* trigonal TaWMo2N4 (tantalum tungsten molybdenum nitride) [P3m1], uniaxially strained by -0.5% along [0001]: DFT-PBEsol mean atomic volume 10.0 A^3/atom
* rhombohedral Zr2Ti2CN3 [R3m]: DFT-PBEsol mean atomic volume 10.8 A^3/atom
* AlSc4N5 [R-3m]: DFT-PBEsol mean atomic volume 10.6 A^3/atom
* trigonal Na3BrI2 [P-3m1], biaxially strained by +2% in the (0001) plane: PET-OMAD-S (machine-learned potential) mean atomic volume 31.2 A^3/atom
* tetragonal AuReO4 (gold rhenium oxide) [I4_1/a]: DFT-r2SCAN (remark: doubtful: it relaxed to a cell whose proportions differ from the given one's by over 8%) mean atomic volume 14.1 A^3/atom
* cubic ordered Ba0.5Sr0.5HfO3 [Fm-3m]: optB88-vdW mean atomic volume 14.4 A^3/atom
* 3R-CaGe2 [R-3m]: DFT (LDA) mean atomic volume 22.7 A^3/atom
* rhombohedral ordered GaP0.8As0.2 [R3m]: SevenNet-l3i5 (machine-learned potential) mean atomic volume 21.4 A^3/atom
* PtCo3Si4 [P4mm]: DFT-PBE mean atomic volume 12.3 A^3/atom
* monoclinic ordered Ge0.5Sn2.5N4 [Pm]: DFT-PBEsol mean atomic volume 15.6 A^3/atom
* trigonal Ga2AlP3 (gallium aluminum phosphide) [P3m1]: PET-MAD-S 1.6+D3(BJ) (machine-learned potential) mean atomic volume 20.0 A^3/atom
* RbBi2 [Fd-3m], -1% biaxial strain in the (001) plane: PET-OMat-S (machine-learned potential) mean atomic volume 37.6 A^3/atom
* cubic LiI, pressure: 1 GPa: DFT (LDA) mean atomic volume 23.6 A^3/atom [measured: LiI (Fm-3m) at ambient pressure: volume = 27.00 Å³/atom (diffraction)]
* ZnO (zinc oxide): DFT-r2SCAN mean atomic volume 11.9 A^3/atom [measured: volume = 11.90 Å³/atom (293 K, diffraction)]
* trigonal SnO2 (tin oxide) [P3_221]: DFT-PBE mean atomic volume 18.0 A^3/atom [measured: SnO2 (P42/mnm): volume = 11.97 Å³/atom (diffraction)]
* rhombohedral ordered Hg0.5Zn0.5Se0.5Te0.5 [R3m]: DFT-PBE mean atomic volume 29.9 A^3/atom
* Lu2ZrN2S2 [P-6m2]: PET-OMAD-S (machine-learned potential) mean atomic volume 17.6 A^3/atom
* rhombohedral ordered LiTa0.5Nb0.5O3 [R-3], biaxially strained by -3% in the (0001) plane: DFT-PBEsol mean atomic volume 10.2 A^3/atom
* orthorhombic InFeNP [Pmm2]: PET-OMAD-S (machine-learned potential) mean atomic volume 15.1 A^3/atom
* pyrite-type MgO2, biaxially strained by +0.5% in the (110) plane: PET-MAD-S 1.6 (machine-learned potential) mean atomic volume 9.5 A^3/atom
* tetragonal Pd8PI [P-4]: DFT-PBE mean atomic volume 16.6 A^3/atom
* monoclinic MoNb2N3 (molybdenum niobium nitride) [C2/m]: DFT-r2SCAN mean atomic volume 10.7 A^3/atom
* trigonal ordered Hg0.5Zn0.5S [P3m1]: DFT-PBE mean atomic volume 23.4 A^3/atom
* rhombohedral MgY4ScOs2 intermetallic [R-3m], pressure: 3 GPa: PET-OMat-S (machine-learned potential) mean atomic volume 21.7 A^3/atom